Calculated properties

zinc-blende InP (F-43m), +2% biaxial strain in the (110) plane / GFN1-xTB (tight binding) (remark: without LO-TO splitting) / highest phonon wavenumber at q = 0 (without LO–TO splitting): 323 1/cm [lab value: unstrained InP (zinc blende (B3), F-43m): highest zone-centre phonon 306.9 cm⁻¹ (confocal micro-Raman)]
Al$_{8}$AuPt$_{3}$ (Pm-3m) / DFT (r2SCAN) (remark: without LO-TO splitting) / highest phonon wavenumber at q = 0 (without LO–TO splitting): 330 1/cm
L12 NbRh$_{3}$, ε$_{biax}$ = -3% in the (110) plane / DFT-PBEsol (remark: without LO-TO splitting) / highest phonon wavenumber at q = 0 (without LO–TO splitting): 269 1/cm
P$_{3}$Sc$_{6}$Se$_{2}$Te (C2/m), using the Sc$_{6}$As$_{3}$TeSe$_{2}$ cell parameters / DFT (r2SCAN) (remark: without LO-TO splitting) / highest phonon wavenumber at q = 0 (without LO–TO splitting): 342 1/cm
AgAl3 (Pmmm) / DFT-PBEsol (remark: without LO-TO splitting) / highest phonon wavenumber at q = 0 (without LO–TO splitting): 297 1/cm
In$_{2}$O$_{7}$Si$_{2}$ (P2$_{1}$/c) / DFT-PBEsol (remark: without LO-TO splitting) / highest phonon wavenumber at q = 0 (without LO–TO splitting): 1170 1/cm [lab value: In2O7Si2 (C2/m): highest zone-centre phonon 1175 cm⁻¹ (infrared spectroscopy)]
AgPt$_{6}$Sb (Fm-3m), using the Pt$_{6}$CuSb cell parameters / DFT (r2SCAN) (remark: without LO-TO splitting) / highest phonon wavenumber at q = 0 (without LO–TO splitting): 212 1/cm
CrB-type BNi, +4.5% shear deformation between [100] and [010] / DFT (r2SCAN) (remark: without LO-TO splitting) / highest phonon wavenumber at q = 0 (without LO–TO splitting): 796 1/cm
As$_{2}$BGa (P3m1) / DFT (r2SCAN) (remark: without LO-TO splitting) / highest phonon wavenumber at q = 0 (without LO–TO splitting): 637 1/cm
PdRh$_{2}$Zn$_{3}$ (P4/mmm), +1% biaxial strain parallel to (100), zero out-of-plane strain / DFT-PBEsol (remark: without LO-TO splitting) / highest phonon wavenumber at q = 0 (without LO–TO splitting): 222 1/cm
VNi5 (P4/mmm) / DFT (r2SCAN) (remark: without LO-TO splitting) / highest phonon wavenumber at q = 0 (without LO–TO splitting): 295 1/cm
CsCl-type IRb / DFT-PBEsol (remark: without LO-TO splitting) / highest phonon wavenumber at q = 0 (without LO–TO splitting): 62 1/cm [lab value: IRb (Fm-3m): highest zone-centre phonon 76 cm⁻¹ (film, far-infrared transmission)]
AgInTe$_{2}$ (I-42d), +2.25% [110] uniaxial strain / DFT-PBEsol (remark: without LO-TO splitting) / highest phonon wavenumber at q = 0 (without LO–TO splitting): 163 1/cm [lab value: unstrained AgInTe2 (I-42d): highest zone-centre phonon 168 cm⁻¹ (far-infrared reflectivity)]
CaCuP (P6$_{3}$/mmc) / optB88-vdW (remark: without LO-TO splitting) / highest phonon wavenumber at q = 0 (without LO–TO splitting): 294 1/cm
Ag$_{2}$MgS$_{3}$SeSi (Cm) / DFT-PBEsol (remark: without LO-TO splitting) / highest phonon wavenumber at q = 0 (without LO–TO splitting): 490 1/cm
InAlO3 (R3m) / PET-OMat-S (machine-learned potential) (remark: without LO-TO splitting) / highest phonon wavenumber at q = 0 (without LO–TO splitting): 634 1/cm
ordered Ge$_{0.25}$Si$_{0.75}$ (P-6m2) / DFT (r2SCAN) (remark: without LO-TO splitting) / highest phonon wavenumber at q = 0 (without LO–TO splitting): 501 1/cm [lab value: Ge0.25Si0.75 (diamond-type random alloy, Fd-3m): highest zone-centre phonon 502 cm⁻¹ (film, 300 K, Raman scattering)]
AsO$_{6}$SbSc$_{2}$ (R3m), ε$_{biax}$ = +1.6% in the (10-10) plane / DFT-PBEsol (remark: without LO-TO splitting) / highest phonon wavenumber at q = 0 (without LO–TO splitting): 734 1/cm
Co$_{2}$NiSi$_{3}$ (C2/m) / DFT-PBEsol (remark: without LO-TO splitting) / highest phonon wavenumber at q = 0 (without LO–TO splitting): 423 1/cm
As$_{2}$La$_{3}$P (P-3m1) / optB88-vdW (remark: without LO-TO splitting) / highest phonon wavenumber at q = 0 (without LO–TO splitting): 248 1/cm
B$_{2}$GeMgN$_{4}$ (I-42m) / PET-OMat-S (machine-learned potential) (remark: without LO-TO splitting) / highest phonon wavenumber at q = 0 (without LO–TO splitting): 900 1/cm
HgPb$_{4}$S$_{5}$ (I4) / DFT-PBEsol (remark: without LO-TO splitting) / highest phonon wavenumber at q = 0 (without LO–TO splitting): 223 1/cm
Ba2In2O5 (Ima2), +2% biaxial strain in the (001) plane, other dimensions held / DFT (r2SCAN) (remark: without LO-TO splitting) / highest phonon wavenumber at q = 0 (without LO–TO splitting): 607 1/cm
Y6Cu2AlIn3 (I4mm) / PET-MAD-S 1.6 (machine-learned potential) (remark: without LO-TO splitting) / highest phonon wavenumber at q = 0 (without LO–TO splitting): 233 1/cm